{"compound": "Co2GeSi", "space_group": "P21", "system": "(100) surface, 8.9 Å film", "method": "DFT-PBEsol", "work function φ [eV]": 4.6}
{"compound": "rutile VO2(100)", "system": "13.7 Å film", "method": "DFT-PBEsol", "work function φ [eV]": 5.8, "lab value": "VO2 (P21/c): work function = 4.81 eV"}
{"compound": "Ti4CN(100)", "space_group": "I-4m2", "system": "6.2 Å film", "method": "DFT-PBEsol", "work function φ [eV]": 3.6}
{"compound": "TaN", "system": "thin (10-10)-oriented layer, about 8 Å thick, with V for the outermost Ta", "method": "DFT-r2SCAN", "work function φ [eV]": 3.2}
{"compound": "NiCoGeSi(110)", "space_group": "Pmm2", "system": "8.9 Å film", "method": "DFT-PBEsol", "remark": "doubtful: the cells may differ in a second way, such as a distortion that only some of them made, so their differences needn't come from the stated change", "work function φ [eV]": 4.9}
{"compound": "Al3Rh(110)", "space_group": "P4/mmm", "system": "10.1 Å film", "method": "DFT (LDA)", "work function φ [eV]": 4.7}
{"compound": "AgSr2O4(001)", "space_group": "I4/mmm", "system": "12.5 Å film", "method": "DFT-PBE", "work function φ [eV]": 4.1}
{"compound": "zinc-blende FeN", "space_group": "F-43m", "system": "(110) surface, 10.5 Å film", "method": "vdW-DF-cx", "remark": "doubtful", "work function φ [eV]": 5.3}
{"compound": "BeAu(001)", "space_group": "P213", "system": "7.0 Å film", "method": "DFT (LDA)", "work function φ [eV]": 5.2}
{"compound": "MoWTe4", "space_group": "Pmn21", "system": "free-standing 2D crystal, 1 layer", "method": "DFT (LDA)", "work function φ [eV]": 4.7}
{"compound": "ScLa3(0001)", "space_group": "P63/mmc", "system": "14.2 Å film", "method": "DFT (LDA)", "work function φ [eV]": 3.5}
{"compound": "GeSe2", "system": "thin (110)-oriented layer, about 7 Å thick, with O for the outermost Se", "method": "RPBE+D3", "work function φ [eV]": 4.7}
{"compound": "SrAs(10-10)", "space_group": "P-62m", "system": "14.3 Å film", "method": "DFT-PBEsol", "work function φ [eV]": 2.7}
{"compound": "PdSbTe(001)", "space_group": "P213", "system": "13.3 Å film", "method": "DFT-PBE", "work function φ [eV]": 4.6}
{"compound": "TiSi(100)", "space_group": "Cmmm", "system": "10.8 Å film", "method": "DFT-PBEsol", "work function φ [eV]": 3.9}
{"compound": "MoWSi4(010)", "space_group": "Cmmm", "system": "11.8 Å film", "method": "AM05", "work function φ [eV]": 4.4}
{"compound": "NbScB2(100)", "space_group": "Pmn21", "system": "9.5 Å film", "method": "DFT (LDA)", "work function φ [eV]": 3.8}
{"compound": "MoWTa(010)", "space_group": "Amm2", "system": "9.0 Å film", "method": "DFT-r2SCAN", "work function φ [eV]": 4.7}
{"compound": "AlGaN2", "system": "thin (110)-oriented layer, about 10 Å thick ({100} on the underlying cubic axes), with B for the outermost Al", "method": "DFT-PBEsol", "work function φ [eV]": 5.1}
{"compound": "frohbergite (FeTe2)", "system": "(001) surface plane, 9.6 Å film", "method": "optB88-vdW", "work function φ [eV]": 4.6}
{"compound": "Nb(110)", "space_group": "Im-3m", "system": "14.0 Å film", "method": "WC", "work function φ [eV]": 4.9, "lab value": "work function = 4.63 eV ((110) face)"}
{"compound": "K", "space_group": "Im-3m", "system": "(111) surface, 21.2 Å film", "method": "DFT-r2SCAN", "work function φ [eV]": 2.1, "lab value": "K (Im-3m): work function = 2.25 eV (mean of literature values)"}
{"compound": "AlCu", "space_group": "R-3m", "system": "(10-10) surface, 6.3 Å film", "method": "AM05", "work function φ [eV]": 4.1}
{"compound": "rock-salt ZrN", "space_group": "Fm-3m", "system": "(001) surface, 9.2 Å film", "method": "DFT (LDA)", "work function φ [eV]": 2.5, "lab value": "ZrN (Fm-3m): work function = 3.9 eV"}